DFT results

We ran r2SCAN+rVV10 on PbPr2Se4 [I-42d] and found that its volume per atom is 26 Å³ per atom.
When triclinic Ru8RhSr7F48 [P1] is calculated with r²SCAN, the volume per atom is 13 Å³ per atom.
When monoclinic NiZn7Hg8O16 [C2/m] is calculated with r2SCANh, the volume per atom is 13 Å³ per atom.
When antiperovskite Ti3InC [Pm-3m] is calculated with r²SCAN, the volume per atom is 15 Å³ per atom.
Experiment gives ZnO (P63mc) a volume of 11.90 Å³/atom (298 K, diffraction). When zinc-blende ZnO is calculated with HSE06, the volume per atom is 12 Å³ per atom.
In experiments on ZnTbCsSe3 (Cmcm), the volume is 29.93 Å³/atom (153 K, diffraction). When orthorhombic ZnTbCsSe3 [Cmcm] is calculated with r2SCAN+rVV10, the volume per atom is 30 Å³ per atom.
When orthorhombic AlHg2CuTe4 [Pmn2_1] is calculated with HSE06+D3, the volume per atom is 30 Å³ per atom.
We ran LDA on Nb3S2 [I4/mmm] and found that its volume per atom is 16 Å³ per atom.
When DyAg7Al5 [Imm2] is calculated with r²SCAN, the volume per atom is 17 Å³ per atom.
When orthorhombic AlFe14Ti [Cmmm] is calculated with r²SCAN, the volume per atom is 12 Å³ per atom.
We ran r2SCAN+rVV10 on CuAu-ordered GaInSb2 and found that its volume per atom is 31 Å³ per atom.
We ran r²SCAN on Bi3Pt3O11 [Pn-3] and found that its volume per atom is 12 Å³ per atom.
We ran r²SCAN on trigonal SnPd3Sc2 [P-3m1] and found that its volume per atom is 18 Å³ per atom.
When TlBiO3 [R3c] is calculated with rev-vdW-DF2, the volume per atom is 16 Å³ per atom.
We ran r2SCAN+U on triclinic Cu20O40NAs7 [P1] and found that its volume per atom is 11 Å³ per atom.
When tetragonal SnCd6Hg4Se12 [P-42m] is calculated with r2SCAN+rVV10, the volume per atom is 29 Å³ per atom.
We ran PBE0 on triclinic Pb8Ge7RuF48 [P-1] and found that its volume per atom is 16 Å³ per atom.
In experiments on Fe6NbGe6 (P6/mmm), the volume is 13.40 Å³/atom (diffraction). When hexagonal Fe6NbGe6 [P6/mmm] is calculated with r²SCAN, the volume per atom is 14 Å³ per atom.
Experimentally, BaMnO3 (R-3m) has a volume of 12.93 Å³/atom (diffraction). We ran r2SCAN+U on 4H-barium manganite and found that its volume per atom is 13 Å³ per atom.
When hexagonal Ti4ZnN3 [P6_3/mcm] is calculated with r²SCAN, the volume per atom is 11 Å³ per atom.
When hexagonal Mg16Sr3 [P6_3/mmc] is calculated with r²SCAN, the volume per atom is 27 Å³ per atom.
When ZrOsAs [F-43m] is calculated with r²SCAN, the volume per atom is 19 Å³ per atom.
We ran optB86b-vdW on SnSiSe2 [Pmc21] and found that its volume per atom is 24 Å³ per atom.
When Bi4Ru6O19 [R3] (no spin) is calculated with r²SCAN, the volume per atom is 12 Å³ per atom.
When hexagonal Sr24GaSb8O24B7 [P-6m2] is calculated with r2SCANh, the volume per atom is 21 Å³ per atom.
When tetragonal BiZrTh [I4/mmm] is calculated with r2SCAN+rVV10, the volume per atom is 28 Å³ per atom.
Experimentally, V2ScK3O8 (P-3m1) has a volume of 15.36 Å³/atom (293 K, diffraction). We ran r²SCAN on glaserite-type V2ScK3O8 and found that its volume per atom is 15 Å³ per atom.
When triclinic GaFeBi2O6 [P1] is calculated with r²SCAN, the volume per atom is 13 Å³ per atom.
When NiZnAl4 [I41/amd] is calculated with r²SCAN, the volume per atom is 16 Å³ per atom.
We ran r2SCAN+rVV10 on CrSBr [Pmmn] and found that its volume per atom is 22 Å³ per atom.
As measured, HoPdSn (Pnma) has a volume of 21.37 Å³/atom (diffraction). We ran r²SCAN on HoPdSn [P-62m] and found that its volume per atom is 21 Å³ per atom.
We ran HSE06 on rhombohedral MoLa6O12 [R-3] and found that its volume per atom is 16 Å³ per atom.